Calculated properties

Calculations on Ta2Au3 in I4/mmm (+2% uniaxial strain along [100]) with GGA-PBEsol yield a volume of 17 Å³ per atom.
With SevenNet-0 (machine-learned potential), we obtain for Ti3PbO in Cmcm (remark: doubtful: it relaxed to a cell whose proportions differ from the given one's by over 8%) a volume of 16 Å³ per atom.
Calculations on BeAu2F4 in I-42m with OFR2 yield a volume of 14 Å³ per atom.
Calculations on La2FeCoO6 in R-3 (-1.5% uniaxial strain along [0001]) with r²SCAN yield a volume of 11 Å³ per atom.
In experiments on unstrained In2Te3 (F-43m), the volume is 35.18 Å³/atom (diffraction). Calculations on In2Te3 in Cmc21 (+1% biaxial strain in the (001) plane) with rev-vdW-DF2 yield a volume of 35 Å³ per atom.
Calculations on ScAl3N4 in R3m with MACE-MPA-0 (machine-learned potential) yield a volume of 12 Å³ per atom.
Calculations on Zr4V2Ge5 in Ibam with GGA-PBEsol yield a volume of 17 Å³ per atom.
Calculations on Y3PtZn2 in P-3m1 with SevenNet-0 (machine-learned potential) yield a volume of 22 Å³ per atom.
With r2SCAN+rVV10, we obtain for La12CoAuIn4 in P-62m a volume of 31 Å³ per atom.
Calculations on GaAlP2 in P3m1 with HSE yield a volume of 20 Å³ per atom.
With r²SCAN, we obtain for Cd5Se2Te3 in Immm a volume of 26 Å³ per atom.
With r2SCAN-L, we obtain for Ni5Au3In4 in P3m1 a volume of 16 Å³ per atom.